ordered Hf0.75Ti0.25N (R-3m), biaxially strained by +2% in the (0001) plane by DFT (PBEsol) → D(E) averaged from about 0.2 eV below to about 0.2 eV above EF 0.320 states/eV per atom, strain-induced change in total energy 12.49 meV/atom, avg. in-plane stress (+ = tension) 9.232 GPa
NaCl-type LaS by DFT-LDA → V/N 24.0 Å^3/atom [lab value: volume 24.24 Å³/atom (diffraction)]